Simulation summary

We ran LDA on SnPbCl6 [Pmma, orthorhombic] (remark: doubtful: it includes the strain energy of another functional's geometry) and found that its E_form is -0.92 eV per atom.
When ZnS [P63/mmc] is calculated with GGA-PBEsol, the atomic volume is 16.0 Å3/atom. Measurements on ZnS (16-layer polytype, P63mc) find a volume of 19.78 Å³/atom (diffraction).
When delafossite copper indium oxide [R-3m, rhombohedral] is calculated with GGA-PBE, the electron effective mass m* is 0.49 m_0.
We ran WC on VZrHf2O8 [Pmm2, orthorhombic] and found that its net magnetic moment μ is 0.08 μ_B/atom.
When ScTaO4 [P21/c] is calculated with GGA-PBE, the hole effective mass (harmonic mean over directions) is 1.408 m_0.
We ran PBE+D3(BJ) on WMoS4 [Pm] and found that its cell parameter a is 5.465 angstrom, its cell parameter along the b axis is 3.155 angstrom, its c-axis lattice parameter is 6.278 angstrom, its ρ is 6.540 g/cm3, its mean nearest-neighbour distance is 2.402 angstrom and its interaxial angle β in the conventional cell is 106.9 degrees.
We ran optB88-vdW on niobium nitride [Fm-3m, cubic] (remark: doubtful) and found that its density of electronic states g(E) within roughly 0.2 eV on either side of the Fermi level is 0.467 states/eV per atom.
When ZrHfN2 [P2/m, monoclinic] is calculated with SevenNet-l3i5 (machine-learned potential), the atomic volume is 12.0 Å3/atom.